First-principles data

Q: What does PET-OMat-S (machine-learned potential) give for In2GaP2As [P3m1]?
A: The average volume per atom is 25.6 Å³/atom.

Q: What does GGA-PBEsol give for LiMnF3 [R-3]?
A: The average volume per atom is 11.0 Å³/atom.

As measured, unstrained Ag2O (Pn-3m) has a volume of 17.98 Å³/atom (diffraction).
Q: What does PET-OMat-S (machine-learned potential) give for cubic Ag2O (uniaxial [110] strain of +0.8%)?
A: The average volume per atom is 18.5 Å³/atom.

Task: estimate the GGA-PBEsol result for YC6 [P63/mmc] (remark: doubtful).
Answer: electronic density of states near the Fermi level (within about 0.4 eV) 0.217 states/eV per atom

In the lab, VPt3 (phase not stated) shows an ordered moment of 1 μB (for V, 1.7 K, atomically ordered).
Task: estimate the GGA-PBE result for VPt3 [Pm-3m].
Answer: electronic density of states near the Fermi level (within about 0.2 eV) 1.137 states/eV per atom, electron spin polarization in an energy window around E_F 74.08 % and largest atomic spin magnetic moment 1.406 Bohr magnetons

Q: What does GGA-PBE give for LiMg6InO8 [P4/mmm] (-0.75% biaxial strain in the (110) plane)?
A: The average volume per atom is 9.9 Å³/atom.

Q: What does GGA-PBEsol give for ordered Ge0.875Si0.125 [P3m1] (biaxial ε_∥ = +2%, (0001) plane)?
A: The lowest q = 0 optical phonon frequency ν_opt (minus sign if imaginary) is 49.03 1/cm.

Task: estimate the PET-OMat-S (machine-learned potential) result for CdP2 [Pna21].
Answer: lowest q = 0 optical phonon frequency ν_opt (minus sign if imaginary) 56.79 1/cm

Q: What does HSE give for Pb2BiVO6 [P4/mmm] (remark: not the ground state)?
A: The largest atomic spin magnetic moment is 0.773 Bohr magnetons.

Q: What does revPBE+D3(BJ) give for ordered In0.5GaAl0.5S3 [R3]?
A: The electron effective mass is 0.12 m₀.

Q: What does PET-OMat-S (machine-learned potential) give for CoZnO2 [P3m1] (biaxial ε_∥ = -2%, (0001) plane) (remark: not the ground state)?
A: The average volume per atom is 12.1 Å³/atom.

Q: What does PBE+D3(BJ) give for NbMo3S8 [Pm]?
A: The formation energy is -0.88 eV/atom.

Task: estimate the GGA-PBEsol result for CdGeP2 [R3m] (remark: doubtful).
Answer: mean Fermi velocity ⟨v_F⟩ 3.640 10⁵ m/s

Task: estimate the SCAN result for ordered Zr0.25Ti0.75O2 [P2] (+1.6% [001] uniaxial strain, lateral dimensions fixed).
Answer: theoretical minimum direct energy gap 3.079 eV

Task: estimate the GGA-PBE result for ZnTiO3 [Pna21] (biaxial ε_∥ = +3%, (001) plane) (remark: without LO-TO splitting).
Answer: highest-frequency Γ mode without LO–TO splitting 748 1/cm

Task: estimate the GGA-PBEsol result for Ir6TiSi2 [P-6] (at 9 GPa).
Answer: electronic density of states near the Fermi level (within about 0.2 eV) 0.822 states/eV per atom

Task: estimate the GGA-PBEsol result for Th2CoAu3 [P-6m2].
Answer: electronic density of states near the Fermi level (within about 0.2 eV) 1.132 states/eV per atom, electron spin polarization in an energy window around E_F -31.81 % and largest atomic spin magnetic moment 1.103 Bohr magnetons

Q: What does rVV10 give for BaSnO2 [Cmc21]?
A: The lowest q = 0 optical phonon frequency ν_opt (minus sign if imaginary) is -115.8 1/cm.

Task: estimate the WC result for TaCu [R-3m] (biaxial ε_∥ = +0.75%, (0001) plane).
Answer: electronic density of states near the Fermi level (within about 0.2 eV) 0.763 states/eV per atom and mean Fermi velocity ⟨v_F⟩ 5.295 10⁵ m/s

Task: estimate the LAK result for CuGe4Se2Te3 [Cm].
Answer: electronic density of states near the Fermi level (within about 0.2 eV) 0.338 states/eV per atom

Task: estimate the PET-OMat-S (machine-learned potential) result for Ni3Cu3Sn2 [Pmm2] (remark: without LO-TO splitting).
Answer: highest-frequency Γ mode without LO–TO splitting 235 1/cm

In experiments on ZnS (4-layer polytype, P63mc), the volume is 19.81 Å³/atom (diffraction).
Q: What does GGA-PBEsol give for ZnS [P3m1]?
A: The average volume per atom is 19.2 Å³/atom.

Task: estimate the GGA-PBEsol result for SrMgOS [R3m].
Answer: directionally averaged hole effective mass (harmonic mean) 0.613 m₀

Task: estimate the SCAN result for NiSn [Pm-3m] (at the lattice parameters of NiAl).
Answer: net spin moment 0.00 Bohr magnetons per atom

Task: estimate the r2SCAN+rVV10 result for Ga2NI [P-6m2].
Answer: formation energy -0.02 eV/atom

Q: What does TPSS give for KScZr2O6 [Amm2]?
A: The theoretical minimum direct energy gap is 3.877 eV.

Task: estimate the GGA-PBE result for AgInSTe [P1] (P1 order with 58% unlike pairs).
Answer: E − E(I212121 ordering) -1.499 meV/atom

Q: What does PET-OMat-S (machine-learned potential) give for CaPb2 [P63/mmc] (-2% biaxial strain in the (0001) plane)?
A: The E_strain is 7.825 meV/atom and the half-trace of the in-plane stress tensor (compression negative) is -2.009 GPa.

Task: estimate the revTPSS result for Ga3SbN4 [Amm2].
Answer: electronic density of states near the Fermi level (within about 0.2 eV) 0.227 states/eV per atom

Task: estimate the PET-OMAD-S (machine-learned potential) result for ordered Cd0.25Hg0.25Zn0.5S [P3m1].
Answer: average volume per atom 22.0 Å³/atom

Q: What does HSE06@PBE give for Hf2ZrS6 [R-3] (-1% biaxial strain in the (0001) plane)?
A: The theoretical electronic band gap is 1.64 eV.

Experimentally, Si3N4 (Fd-3m) has a band gap of 5.05 eV.
Task: estimate the PBE0 result for willemite-II Si3N4 [I-43d].
Answer: theoretical minimum direct energy gap 6.481 eV